Simulation summary

* monoclinic ferric phosphate(11-1) surface: r2SCAN+U ionization potential (IP) 7.7 eV
* GaSb(BO₃)₂(10-14) surface (R-3, no. 148): r2SCAN+rVV10 ionization potential (IP) 6.5 eV
* strontium lanthanum aluminum oxide Sr₆La₂Al₄O₁₅ (Cmc2₁, no. 36), (010)-oriented surface: DFT-r2SCAN ionization potential (IP) 2.8 eV
* NiGa₂S₄ (nickel gallium sulfide) (P-3m1, no. 164), (0001)-oriented surface: r2SCAN+rVV10 ionization potential (IP) 4.8 eV
* YHf₃O₃N₃(40-41) surface (R-3, no. 148): DFT-r2SCAN ionization potential (IP) 5.0 eV
* 2H-tungsten disulphide(0001) surface (P6₃/mmc, no. 194): r2SCAN+D4 ionization potential (IP) 5.5 eV [experiment: WS2 (R3m): ionisation energy 5.74 eV (film, 1 layer)]
* zinc blende beryllium selenide(110) surface (F-43m, no. 216): DFT-r2SCAN ionization potential (IP) 6.2 eV
* SrMo2O7 (P21/c), (001) surface: DFT-r2SCAN ionization potential (IP) 8.2 eV